DFT results

crystal & symmetry & case & experimental value & functional & result \\
\hline
orthorhombic ordered ZnS$_{0.2}$Te$_{0.8}$ & Imm2 & - & - & DFT-HSE06 & calculated minimum direct band gap 2.043 eV \\
trigonal RbLiRhF$_6$ & P312 & - & - & DFT (LDA) & net spin moment 0.1 μ_B/atom \\
orthorhombic TaW$_7$ & Cmmm & - & - & DFT-HSE06 & calculated bandgap energy 0.0 eV \\
triclinic C$_{14}$H$_{10}$N$_4$O$_4$ & P$\bar{1}$ & under an applied pressure of 2 GPa & C14H10N4O4 (P-1) at ambient pressure: volume = 10.53 Å³/atom (298 K, diffraction) & HSE06+D3 & volume per atom 9 Å³ per atom \\
monoclinic AuYO$_2$ & C2/m & fixed AuBiO$_2$ cell & - & DFT-PBEsol & CBM effective mass 0.44 m0 \\
rhombohedral Cs$_5$AuAsP & R$\bar{3}$m & R$\bar{3}$m ordered phase, 100% dissimilar pairs & - & DFT-HSE06 & formation energy -0.4 eV atom⁻¹ \\
triclinic C$_2$INO & P$\bar{1}$ & - & - & MGGAC & harmonic average of the effective mass of holes over crystal directions 1.737 m0 \\
tetragonal Mg$_2$ZrCu & I4/mmm & - & - & DFT-PBEsol & volume per atom 19 Å³ per atom \\